Calculated properties

## Cd₆S₅Se (R3m)
DFT-r2SCAN results
volume per atom: 26 Å³/atom

## sphalerite ZnTe, at p = 2 GPa
AFQMC results
volume per atom: 27 Å³/atom
experiment: ZnTe (F-43m) at ambient pressure: volume = 28.08 Å³/atom (diffraction)

## TaTi₂W₃ (P4/mmm)
MACE-MPA-0 (machine-learned potential) results
volume per atom: 16 Å³/atom

## VWP₂ (P3̄m1)
HSEsol results
volume per atom: 13 Å³/atom

## InAl2B2As5 (R3m)
DFT-HSE06 results
volume per atom: 20 Å³/atom

## Sr₂AgGa₃ (P6̄m2)
DFT-PBEsol results
volume per atom: 25 Å³/atom

## ordered In₀.₇₅Ga₀.₂₅Sb (P4̄3m)
BEEF-vdW results
volume per atom: 36 Å³/atom

## VSeBr (P2₁/m)
r²SCAN+D3(BJ) results
volume per atom: 23 Å³/atom

## Ta2Nb7 (C2/m), +2% biaxial strain in the (100) plane
DFT-PBEsol results
volume per atom: 18 Å³/atom

## Sr₂AgAuCo₂Si₄ (C222)
DFT-PBEsol results
volume per atom: 18 Å³/atom

## NiAs-type IrSn (P6₃/mmc), +1.5% biaxial strain parallel to (112̄0)
DFT-PBEsol results
volume per atom: 19 Å³/atom
experiment: unstrained IrSn (P63/mmc): volume = 19.05 Å³/atom (diffraction)

## Sn₃Ge₂SiN₈ (R3m), at p = 1.5 GPa
optPBE-vdW results
volume per atom: 12 Å³/atom

## Mo₃Rh₂Pt (P4/mmm)
OFR2 results
volume per atom: 15 Å³/atom

## CaCdHf₂O₆ (Imm2)
DFT-r2SCAN results
volume per atom: 13 Å³/atom

## MgNiO₂ (Pmmm)
N12 results
volume per atom: 9 Å³/atom

## VTaGe4 (C2/m)
DFT-r2SCAN results
volume per atom: 15 Å³/atom

## AuZn₅ (P6̄2m), -1% biaxial strain parallel to (0001)
DFT-r2SCAN results
volume per atom: 14 Å³/atom

## BaMgAg₂Ga (Imm2)
DFT-r2SCAN results
volume per atom: 25 Å³/atom

## chalcopyrite CuInS₂
r²SCAN-L results
volume per atom: 21 Å³/atom
experiment: volume = 21.04 Å³/atom (diffraction)

## MoPtZn (P4mm)
DFT-r2SCAN results
volume per atom: 15 Å³/atom

## La2PdPtIn2Ga4 (C222)
DFT-PBEsol results
volume per atom: 20 Å³/atom

## MoPt₃ (P4/mmm)
EAM (force field) results
volume per atom: 15 Å³/atom

## h-BN, +1.5% strain applied along the [11̄00] axis
DFT (LDA) results
volume per atom: 9 Å³/atom
experiment: unstrained BN (P63/mmc): volume = 9.04 Å³/atom (diffraction)

## L12 NbRh₃
HSEsol results
volume per atom: 14 Å³/atom
experiment: volume = 14.34 Å³/atom (diffraction)